Within EAM (force field), Ag₅Cu₃ (space group #123) is found to have a V/N of 15.4 Å³/atom.
Na2NbVS4 (space group P-6m2) was studied in PBEsol, where its V/N equals 16.8 Å³/atom.
Pb₂TiO₃F₂ (space group #129) was studied in PBEsol, where its V/N equals 14.1 Å³/atom.
Al₄NP₂Sb (space group #38) was studied in PET-OMat-S (machine-learned potential), where its V/N equals 19.6 Å³/atom.
Se (space group #166) was studied in HSE06+D3(BJ), where its V/N equals 24.1 Å³/atom. In experiments on Se (P21/c), the volume is 28.47 Å³/atom (173 K, diffraction).
Within r2SCAN, MgIrRhAl (space group F-43m) (+1% biaxial strain in the (001) plane) is found to have a V/N of 14.0 Å³/atom.
Within vdW-DF3-opt2, Sb₂InSe₄Cl (space group #12) is found to have a V/N of 25.5 Å³/atom.
Within PET-MAD-S 1.6 (machine-learned potential), ordered Mg₀.₄Cd₀.₄Zn₀.₂Te (space group #160) is found to have a V/N of 26.7 Å³/atom.
Within MACE-MPA-0 (machine-learned potential), BaHfAs₂O₈ (space group #12) is found to have a V/N of 16.7 Å³/atom.
ordered W₀.₂₅Mo₀.₇₅S₁.₅Se₀.₅ (space group #44) (at 2 GPa) was studied in r²SCAN+D3(BJ), where its V/N equals 17.9 Å³/atom.
Within HSE06, Pd₇Sn₃ (space group #12) (+2% biaxial strain parallel to (001)) is found to have a V/N of 16.8 Å³/atom.
Within r2SCAN, LiGe₂P₃ (space group #9) is found to have a V/N of 20.3 Å³/atom.